Task: estimate the LDA result for Pt3ZnGa2 [P4/mmm].
Answer: density of states within about 0.2 eV of the Fermi energy 0.305 states/eV per atom

Task: estimate the r2SCAN result for Co2HfSi2 [I4/mmm] (under biaxial strain of -1% in the (110) plane).
Answer: lowest q = 0 optical phonon frequency ν_opt (minus sign if imaginary) 141.5 1/cm

Q: What does HSE06 give for HfNi2P2 [I4/mmm]?
A: The average volume per atom is 12.6 Å³/atom.

Task: estimate the MACE-MPA-0 (machine-learned potential) result for Sc2O2S [Immm].
Answer: Voigt–Reuss–Hill shear modulus 46.55 GPa, Young's modulus (Voigt–Reuss–Hill average) 120.2 GPa, ω_max(Γ) of the simulation cell 547.1 1/cm, νH 0.292, speed of sound (longitudinal, polycrystalline) 7.031 km s⁻¹ and polycrystalline transverse sound velocity 3.813 km s⁻¹

Task: estimate the r2SCAN result for BaMoO4 [I41/a] (using the PbMoO4 cell parameters).
Answer: mean NN distance 1.906 Å and ⟨d⟩ from the Ba site to its 8 NNs 2.640 Å

Q: What does r2SCAN give for ordered Al0.5In0.5N [P-4m2] (+2% axial strain in the [100] direction)?
A: The average volume per atom is 12.9 Å³/atom.

Q: What does PET-OMat-S (machine-learned potential) give for ordered Mg0.6Cd0.4O [C2/m]?
A: The average κL at room temperature is 3.984 W/m-K and the average lattice thermal conductivity of the isotopically pure crystal at room temperature is 4.014 W/m-K.

Q: What does HSE06 give for Sr2LaTaO6 [R-3]?
A: The theoretical band gap Eg is 5.16 eV.

Task: estimate the LDA result for Ga2SbSe [P4/mmm].
Answer: density of states within about 0.2 eV of the Fermi energy 0.331 states/eV per atom

Task: estimate the MACE-MPA-0 (machine-learned potential) result for IrCu2Al [F-43m].
Answer: bulk modulus K 179 GPa

Q: What does LDA give for ordered Sn0.25Ge0.75Te [Pm-3m] (remark: doubtful: the cell and its end members may not have kept one structure)?
A: The ΔE_mix vs. Fm-3m SnTe and Fm-3m GeTe is 23.63 meV per atom.

Q: What does SCAN give for ordered BeS0.5Se0.5 [P-4m2] (under biaxial strain of -1% in the (100) plane)?
A: The theoretical band gap Eg is 2.90 eV.

Q: What does r2SCAN give for Cs2TaSBr5 [I4mm] (remark: doubtful)?
A: The directionally averaged hole effective mass (harmonic mean) is 1.557 m0.

Task: estimate the PBEsol result for GeCdZn5Se7 [R3m].
Answer: E_f -0.53 eV per atom

Task: estimate the HSE06 result for MgCdZn2Te4 [I-42m].
Answer: theoretical band gap Eg 2.18 eV

Task: estimate the PBEsol result for AlN [P42/mnm] (remark: without LO-TO splitting).
Answer: highest Γ-point phonon frequency 806 1/cm
In the lab, AlN (F-43m) shows a highest zone-centre phonon of 646 cm⁻¹ (film, infrared spectroscopic ellipsometry).

Q: What does PET-OMat-S+D3(BJ) (machine-learned potential) give for Au3NbSeS2Te [Cm]?
A: The average volume per atom is 26.4 Å³/atom.

Q: What does MS-B86bl give for HfZrAsP [R3m]?
A: The density of states within about 0.2 eV of the Fermi energy is 0.142 states/eV per atom.

Task: estimate the PET-OMat-S (machine-learned potential) result for IrNi3 [Pm-3m].
Answer: E_f 0.05 eV per atom

Task: estimate the r²SCAN+D3(BJ) result for H6O2ICl [R3m] (-3% biaxial strain in the (0001) plane).
Answer: lowest q = 0 optical phonon frequency ν_opt (minus sign if imaginary) 68.78 1/cm

Q: What does PBEsol give for ZnNiGaAl [P4mm]?
A: The average volume per atom is 13.4 Å³/atom.

Task: estimate the GW (G₀W₀@r²SCAN) result for TlInSeCl6 [I-4] (-0.8% axial strain in the [001] direction).
Answer: theoretical minimum direct band gap 4.133 eV

Q: What does N12 give for Ba2ZnF6 [P-3m1]?
A: The theoretical minimum direct band gap is 6.512 eV.

Q: What does DD-r²SCANH give for Al2O3 [Cmc21] (+1% biaxial strain in the (001) plane)?
A: The theoretical band gap Eg is 8.35 eV.
Experiment gives unstrained Al2O3 (hR10, R-3c) a band gap of 8.7 eV (ceramic, >99% purity).

Q: What does MACE-MPA-0 (machine-learned potential) give for MgZnGa [I4mm]?
A: The c11 is 42.81 GPa, the c12 is 53.14 GPa, the c13 is 44.17 GPa, the c33 is 48.20 GPa and the c44 is 15.44 GPa.

Q: What does optB88-vdW give for Ti2PtS3Se3 [P3m1]?
A: The density of states within about 0.2 eV of the Fermi energy is 0.181 states/eV per atom.

Q: What does r²SCAN+rVV10 give for AlB2N3 [Cm] (under biaxial strain of +2% in the (001) plane)?
A: The lattice parameter a is 5.842 Å, the unit-cell edge length b is 2.682 Å, the unit-cell edge length c is 6.977 Å, the mass density is 2.823 g/cm^3, the mean NN distance is 1.539 Å and the shortest B–neighbor distance in the first coordination shell is 1.474 Å.

Q: What does PBE0+SOC give for LiInTe2 [P-3m1] (pressure: 6 GPa)?
A: The lowest q = 0 optical phonon frequency ν_opt (minus sign if imaginary) is 103.8 1/cm.

Q: What does PET-OMAD-S (machine-learned potential) give for TiAgAl2 [P4/mmm]?
A: The Voigt–Reuss–Hill shear modulus is 52.04 GPa, the Young's modulus (Voigt–Reuss–Hill average) is 134.1 GPa, the c11 is 183.7 GPa, the c12 is 48.61 GPa, the c13 is 88.88 GPa and the c33 is 132.7 GPa.

Task: estimate the r2SCAN result for Al7P4Sb2As [P1].
Answer: E_f -0.56 eV per atom

Q: What does r2SCAN give for WPd2Ag [P4/mmm] (-0.75% biaxial strain in the (001) plane)?
A: The lowest q = 0 optical phonon frequency ν_opt (minus sign if imaginary) is 86.57 1/cm.

Task: estimate the r2SCAN result for CaZrN2 [R-3m].
Answer: average volume per atom 13.3 Å³/atom